Simulation summary

Q: What does our DFT code (PBEsol) give for MoS2: monolayer MoS2 with 3 O added, structure 8e96b4?
A: The energy from the start is -1.78 eV.

Q: What does r2SCAN meta-GGA give for alpha-manganese arsenide in P6_3/mmc, #194?
A: The formation energy is -0.45 eV per atom.
When it is measured, the formation enthalpy is -59.9 kJ/mol (powder).

Q: What does r2SCAN meta-GGA give for Rh6AgGe3As in P-6m2?
A: The density is 10.22 g/cm³, the cohesive energy is 4.99 eV/atom and the states at Fermi level is 0.358 per eV per atom.

Q: What does r2SCAN meta-GGA give for ScSiS3 in R-3?
A: The electronic permittivity by r2SCAN is 5.92.

Task: estimate the r²SCAN+D4 result for tetragonal hafnium nitride iodide in P4/nmm, #129.
Answer: volume 22.1 Å³ per atom

Q: What does r²SCAN, with faces that a learned potential relaxed and DFT didn't give for rhombohedral LiGdO2 in R-3m, #166 (face: (0 0 1))?
A: The formation energy of a 5 nm particle, from slabs that a learned potential relaxed and DFT didn't is -2.901 eV per atom.

Task: estimate the DFT code (LDA) result for the ZrN electrode on the HfO2/SiO2 bilayer (2.3 nm/0.7 nm) with 2 aluminum and 1 zirconium atoms at the cap plane, 3 O-plane and 4 contact-plane sites unoccupied, and 2 oxygen atom(s) at the second plane.
Answer: threshold voltage 0.388 V, channel charge 4.16 10¹²/cm², effective work function 4.60 eV and work of separation 6.72 J/m²

Task: estimate the r²SCAN+rVV10 result for the cubic LiGaGe (110) surface in F-43m, #216.
Answer: surface energy 0.88 J/m²

Q: What does r2SCAN meta-GGA give for orthorhombic Y3Zr5C7 in Pmmm, #47?
A: The density is 5.92 g/cm³, the energy above competing phases is 71 meV/atom and the cohesive energy is 7.02 eV/atom.

Task: estimate the r2SCAN meta-GGA result for SrO2 in Immm.
Answer: net magnetic moment 0.00 μB per atom

Task: estimate the r2SCAN meta-GGA result for monoclinic LiAu(IO3)4 in C2, #5.
Answer: hole self-trapping energy 0.61 eV and depth of the self-trapped hole's level 1.76 eV

Task: estimate the r2SCAN meta-GGA result for orthorhombic BaAlO(BO3) in Cccm, #66.
Answer: volume 15.8 Å³ per atom

Task: estimate the r2SCAN meta-GGA result for the CsCl-type TmMg (310) surface.
Answer: surface energy 1.16 J/m²

Q: What does r2SCAN meta-GGA give for orthorhombic EuTmCuS3 in Cmcm, #63 (remark: 4f moments left out; the magnetic order is undecided)?
A: The largest atomic moment is 6.83 μB, the magnetisation is 0.66 T and the lead of parallel spins over the best other order is 0.0 meV per magnetic atom.

Task: estimate the r2SCAN meta-GGA result for tetragonal K2La4Ti4O15 in P4/mmm, #123.
Answer: net magnetic moment 0.00 μB per atom

Q: What does VASP (PBEsol) give for a crystal of GaSb grown at anion share 0.7 and a temperature of 425 °C, with zinc doping of 10^18.16 per cm³?
A: The log10 of the holes per cm³ is 18.70, the log10 of the solubility per cm³ is 20.56 and the supersaturation is -0.779 eV.